Simulation summary

Calculations on magnesium tantalate [P42/mnm] (uniaxially strained by +1.5% along [110]) with DD-RSH-CAM yield a computed bandgap energy of 5.42 eV. In the lab, unstrained MgTa2O6 (P42/mnm) shows a band gap of 4.28 eV (absorption edge in optical transmission).
With RS-DDH+SOC, we obtain for C2H3As [Cmc21] a computed bandgap energy of 5.36 eV.